According to DFT (LDA), Al2NP (space group R3m) (biaxially strained by -0.8% in the (0001) plane) has a mean atomic volume of 14.5 Å^3/atom.
According to GFN1-xTB (tight binding), B2NAs (space group P-4m2) has a mean atomic volume of 9.6 Å^3/atom.
At the PET-OMAD-S (machine-learned potential) level, L10 PtZn (at 2.5 GPa) shows a mean atomic volume of 13.8 Å^3/atom. In experiments on PtZn (P4/mmm) at ambient pressure, the volume is 14.40 Å³/atom (diffraction).
At the GFN1-xTB (tight binding) level, boron nitride (space group P-6m2) shows a mean atomic volume of 6.1 Å^3/atom. In experiments on BN (F-43m), the volume is 5.91 Å³/atom (diffraction).
According to PBE+D3(BJ), orthorhombic silicon disulfide (biaxially strained by +1.2% in the (100) plane) has a mean atomic volume of 24.0 Å^3/atom. Experiment gives unstrained SiS2 (Ibam) a volume of 24.65 Å³/atom (diffraction).
At the DFT-PBEsol level, AlB2-type scandium diboride (space group P6/mmm) (at 6 GPa) shows a mean atomic volume of 9.6 Å^3/atom. As measured, ScB2 (P6/mmm) at ambient pressure has a volume of 10.08 Å³/atom (diffraction).
According to DFT-PBEsol, beryllium (space group P63/mmc) has a mean atomic volume of 7.8 Å^3/atom. In the lab, it shows a volume of 8.11 Å³/atom (diffraction).
According to PET-OMAD-S (machine-learned potential), AlBPSb (space group P3m1) has a mean atomic volume of 19.2 Å^3/atom.
According to DFT (LDA), ZrNbC2 (space group P4/mmm) has a mean atomic volume of 11.5 Å^3/atom.
At the r2SCAN+D4 level, Al2PSb (space group P3m1) (at 2 GPa) shows a mean atomic volume of 23.8 Å^3/atom.
At the DFT-PBE level, MgPbSe2 (space group R-3m) shows a mean atomic volume of 25.9 Å^3/atom.
At the DFT-r2SCAN level, B3 aluminum arsenide (at 8 GPa) shows a mean atomic volume of 21.0 Å^3/atom. When AlAs (F-43m) at ambient pressure is measured, the volume is 22.67 Å³/atom (diffraction).
At the DFT-r2SCAN level, 3C-silicon carbide (space group F-43m) (at 2 GPa) shows a mean atomic volume of 10.2 Å^3/atom. When SiC (F-43m) at ambient pressure is measured, the volume is 10.35 Å³/atom (diffraction).
At the DFT-PBE level, V2WCN2 (space group P3m1) shows a mean atomic volume of 9.4 Å^3/atom.
According to DFT-PBEsol, yttrium thiophosphate (space group I-4) has a mean atomic volume of 22.1 Å^3/atom. Measurements on YPS4 (I41/acd) find a volume of 22.47 Å³/atom (diffraction).
According to DFT-PBE, AgAl3 (space group I4/mmm) has a mean atomic volume of 17.0 Å^3/atom.
According to DFT-PBE, C15 CaPt2 has a mean atomic volume of 19.1 Å^3/atom.
According to DFT-PBE, L12 Pt3Zn has a mean atomic volume of 15.2 Å^3/atom. When it is measured, the volume is 14.75 Å³/atom (diffraction).
At the r2SCAN+rVV10 level, zinc-blende gallium antimonide (space group F-43m) (uniaxial strain ∥ [001]: +3%) shows a mean atomic volume of 28.8 Å^3/atom.
According to DFT-PBEsol, KSnAs (space group P63mc) has a mean atomic volume of 31.0 Å^3/atom. In experiments on KSnAs (P63mc), the volume is 31.13 Å³/atom (diffraction).
At the WC level, lithium cyanamide (space group I4/mmm) shows a mean atomic volume of 12.2 Å^3/atom. Experimentally, Li2CN2 (I4/mmm) has a volume of 11.78 Å³/atom (diffraction).
According to DFT-r2SCAN, B1 magnesium telluride has a mean atomic volume of 26.3 Å^3/atom. In the lab, MgTe (P63mc) shows a volume of 32.42 Å³/atom (diffraction).
At the PET-MAD-S 1.6 (machine-learned potential) level, rock-salt calcium telluride (at 2 GPa) shows a mean atomic volume of 31.1 Å^3/atom. As measured, CaTe (Fm-3m) at ambient pressure has a volume of 31.93 Å³/atom (diffraction).
At the PBE+D3 level, 2H-tin disulfide (space group P-3m1) (biaxially strained by -1% in the (0001) plane) shows a mean atomic volume of 23.1 Å^3/atom.
According to DFT-PBEsol, Zn4S3O (space group P-43m) has a mean atomic volume of 17.2 Å^3/atom.
At the MACE-MPA-0 (machine-learned potential) level, NbWAlC (space group P63mc) shows a mean atomic volume of 13.8 Å^3/atom.
At the DFT-r2SCAN level, Ti3Pt (space group Pm-3n) shows a mean atomic volume of 15.8 Å^3/atom. In the lab, it shows a volume of 15.91 Å³/atom (diffraction).
According to DFT-PBEsol, Ti (space group Fm-3m) has a mean atomic volume of 16.6 Å^3/atom. In the lab, Ti (P63/mmc) shows a volume of 17.66 Å³/atom (diffraction).
At the BLYP level, Ta2RuCu (space group I4/mmm) shows a mean atomic volume of 16.0 Å^3/atom.
According to MACE-MPA-0 (machine-learned potential), BeZnS2 (space group P-4m2) (uniaxial strain ∥ [001]: -2.4%) has a mean atomic volume of 17.1 Å^3/atom.
According to DFT-r2SCAN, A15 Mo3Al (space group Pm-3n) (at 6 GPa) has a mean atomic volume of 14.8 Å^3/atom.
At the PBE+D3 level, MgZnO2 (space group R3m) shows a mean atomic volume of 12.1 Å^3/atom.